Crystal  Space group  Case  Theory  Remark  Result  observed
YRhF6  R-3  Pb substituting for Rh, 1 in 4  SCAN+rVV10  -  net spin magnetic moment per cell 1 Bohr magnetons; largest single-site spin moment (m_max) 0.377 Bohr magnetons  -
triclinic strontium magnesium molybdate  -  S(O) defect (site 1 of 3), 1 in 24  r2SCAN meta-GGA  -  theoretical largest E_g near the Fermi energy 2.119 eV; theoretical energy gap between occupied and unoccupied states 2.119 eV  undoped Sr2MgMoO6 (P-1): optical gap = 2.7 eV (at room temperature, from the onset of optical absorption)
N2ScY  #5  P(N) defect (site 1 of 3), 1 in 24  DFT (PBEsol)  -  ΔE_sub 2.50 eV  -
HfNb2Mo  P4/mmm  (110) surface, 9.1 Å film  r2SCAN meta-GGA  -  WF 4.38 eV  -
Y5Ir4In  P4/mmm  (110) surface, 7.1 Å film  rev-vdW-DF2  doubtful: it includes the strain energy of another functional's geometry  specific surface energy 1.43 J/m2  -
Co3MoSi5  #119  neutral Mo(Si) defect (site 3 of 3), 36-atom cell  r2SCAN meta-GGA  -  density of states within about 0.4 eV of the Fermi energy 0.277 states/eV per atom  -
B4Ir4Y  #86  -  HSE06 hybrid DFT  -  density of states within about 0.4 eV of the Fermi energy 0.214 states/eV per atom  -
(11-20)-oriented OSc3 surface  #182  5.6 Å film  DFT (PBEsol)  -  specific surface energy 1.60 J/m2  -
(001)-oriented Ba2Pb surface  #62  10.6 Å film  DFT (PBEsol)  -  specific surface energy 0.59 J/m2  -
Rh3W  #194  Sn(W) defect, 1 in 6  r2SCAN meta-GGA  -  ΔE_sub 0.01 eV  -
Ti2Nb3N5  I4/mmm  (110) surface, 4.3 Å film  HSEsol  -  theoretical E_g 0.00 eV  -
(100)-oriented CsGdTe4 surface  #125  6.8 Å film  HISS  -  largest single-site spin moment (m_max) 7.088 Bohr magnetons  -
Rh3SiY2  #166  -  HISS  -  density of states within about 0.4 eV of the Fermi energy 0.386 states/eV per atom  -
HKPd  #63  neutral Vac(Pd) defect, 36-atom cell, from the pure elements  DFT (PBEsol)  -  defect formation enthalpy ΔH_f 0.35 eV  -
Ti8MoWRh6  I4/mmm  -  PET-MAD-S 1.6 (machine-learned potential)  -  shear modulus (VRH average) 48.80 GPa; E_Hill 133.1 GPa; maximum zone-centre vibrational frequency of the computational cell 285.8 cm-1; excess enthalpy over a mechanical mixture of P4/mmm Ti4MoRh3 and P4/mmm Ti4WRh3 1.849 meV atom⁻¹; ν_H 0.364; longitudinal acoustic velocity (polycrystalline average) 5.084 km/s  -
CdMgS8Zn6  #111  Bi(Zn) defect (site 1 of 3), 1 in 12  r²SCAN+rVV10  -  net spin magnetic moment per cell 1 Bohr magnetons; largest single-site spin moment (m_max) 0.279 Bohr magnetons  -